## rhombohedral BiMn2SbO6 in R3, No. 146, ISPIN = 1
PBEsol+U results
energy referenced to the solution from a ferromagnetic initial guess: 3495 meV per Mn atom

## Pt in Fm-3m
DFT (PBE) results
elastic stiffness c44: 65.66 GPa
lab value: C44 = 76.5 GPa (single crystal, 300 K)

## TiSiO4 in P63mc, -0.5% biaxial strain in the (0001) plane
revPBE results
theoretical direct band gap: 4.171 eV

## tetragonal AlSb in P4/mmm, No. 123
MACE-MPA-0 (machine-learned potential) results
volume: 22.3 A^3/atom
lab value: AlSb (F-43m): volume = 28.86 Å³/atom (diffraction)

## ordered W0.5Mo0.5S2, two-dimensional crystal
DFT (PBEsol) results
electron affinity (EA): 5.64 eV

## tetragonal Fe9Pt2Co in P4/mmm, No. 123
DFT-LDA results
net magnetic moment μ: 2.19 μB per atom

## rhombohedral Mg2GeSiO6 in R3, No. 146, biaxially strained by -2% in the (0001) plane
rigid-ion Morse (force field) results
volume: 9.3 A^3/atom

## Ba2ZrPbO6 in Fm-3m
PBE0@PBE results
theoretical energy band gap: 4.64 eV

## orthorhombic ordered W0.25Mo0.75Te2 in Imm2, No. 44, +1% uniaxial deformation along [001], cell otherwise fixed
optB88-vdW results
theoretical energy band gap: 0.72 eV

## cubic ordered Mg0.5Zn0.5 in Pm-3m, No. 221
DFT-LDA results
density of states within about 0.2 eV of the Fermi energy: 0.319 states/eV per atom
mean carrier speed at the Fermi energy: 13.05 10⁵ m/s

## orthorhombic Ta2W3Ge2Si8 in Fmm2, No. 42, biaxially strained by +1% in the (001) plane
r2SCAN meta-GGA results
maximum first-shell bond length around tantalum: 2.705 Å
perpendicular strain ε⊥ along the (001) normal: -0.371 %

## trigonal ordered Sc0.5Al0.5N in P3m1, No. 156, fixed GaAlN2 cell
DFT (PBEsol) results
softest optical mode frequency at q = 0 (negative if unstable): 176.3 1/cm
average high-frequency dielectric constant: 5.935
static refractive index n(0) averaged over directions: 2.436
optical birefringence (extraordinary minus ordinary): -0.039

## siegenite (CoNi2S4), external pressure of 8 GPa
DFT (PBE) results
theoretical energy band gap: 0.00 eV
lab value: CoNi2S4 (spinel, Fd-3m) at ambient pressure: band gap = 0 eV (metallic, no gap)

## ε-CoSi, +2% uniaxial deformation along [001], cell otherwise fixed
DFT (PBEsol) results
energy difference ΔE with respect to the unstrained lattice: 4.822 meV/atom
uniaxial stress (tension positive): 7.339 GPa

## trigonal Mg4SSe2Te in P3m1, No. 156
AM05 results
electron effective mass m*: 0.22 m_0

## rhombohedral AgCu3O2 in R-3m, No. 166
DFT (PBEsol) results
remark: without LO-TO splitting
top zone-centre optical mode: 620 1/cm

## La2ScAlO6 in R-3
HSE03 results
theoretical energy band gap: 5.95 eV

## L12 MnPt3 in Pm-3m, No. 221
r2SCAN meta-GGA results
net magnetic moment μ: 1.16 μB per atom
lab value: saturation moment per atom = 1.03 μB (Cu3Au type, 77 K)

## tetragonal TiTaO4 in P-4m2, No. 115
DFT (PBE) results
net magnetic moment μ: 0.15 μB per atom

## cubic BaZrO3 in Pm-3m, No. 221, uniaxial strain ε = +1% along [111]
DFT (PBEsol) results
theoretical direct band gap: 3.296 eV
lab value: unstrained BaZrO3 (cubic perovskite, Pm-3m): smallest direct gap = 4.86 eV (UV-visible transmittance)

## orthorhombic Cu3ZnO4 in Pmm2, No. 25
SevenNet-l3i5 (machine-learned potential) results
softest optical mode frequency at q = 0 (negative if unstable): 54.31 1/cm

## orthorhombic Fe2Ag3Cu2Ga in Pmmm, No. 47
DFT (PBE) results
ρ: 8.911 g/cm³
average distance from each atom to its closest neighbor: 2.668 Å
cell parameter a: 3.831 Å
b: 4.079 Å
cell parameter along the c axis: 7.537 Å
mean Fe-site bond distance (CN = 12): 2.755 Å

## hexagonal NiAg in P63/mmc, No. 194
MACE-MPA-0 (machine-learned potential) results
E_form: 0.29 eV atom⁻¹

## tetragonal SnSi2C3 in I-4m2, No. 119, (001) in-plane biaxial strain of +2.4%, no out-of-plane cell relaxation
MACE-MPA-0+D3(BJ) (machine-learned potential) results
energy difference ΔE with respect to the unstrained lattice: 17.04 meV/atom
⟨σ∥⟩ (tension positive): 9.071 GPa

## trigonal ordered WS0.75Se1.25 in P3m1, No. 156
DFT-LDA results
direction-averaged hole mass mh (harmonic mean): 0.842 m_0

## tetragonal FePd3Cu3Al in P-4m2, No. 115
PET-OMat-S (machine-learned potential) results
softest optical mode frequency at q = 0 (negative if unstable): 91.91 1/cm

## CoAgAlSb in Pmn21
DFT (PBE) results
density of states within about 0.2 eV of the Fermi energy: 0.556 states/eV per atom

## tetragonal ordered Zn0.5Cd0.5Te in P-4m2, No. 115, external pressure of 1.5 GPa
HSE06@PBE results
theoretical direct band gap: 1.708 eV

## orthorhombic SrPb in Cmcm, No. 63, uniaxial strain ε = +1% along [100]
MACE-MPA-0 (machine-learned potential) results
energy difference ΔE with respect to the unstrained lattice: 0.524 meV/atom
uniaxial stress (tension positive): 0.456 GPa

## K3CO3F in R-3c, +1% biaxial strain in the (10-10) plane
DFT-LDA results
theoretical energy band gap: 3.48 eV

## tetragonal Pb2SbTaO6 in P4/mmm, No. 123
r2SCAN meta-GGA results
ρ: 9.446 g/cm³
average distance from each atom to its closest neighbor: 2.202 Å
cell parameter a: 4.133 Å
cell parameter along the c axis: 8.366 Å
mean Pb-site bond distance (CN = 12): 2.937 Å

## monoclinic ZrGeSiO6 in P2, No. 3
DFT (PBE) results
electron effective mass m*: 0.85 m_0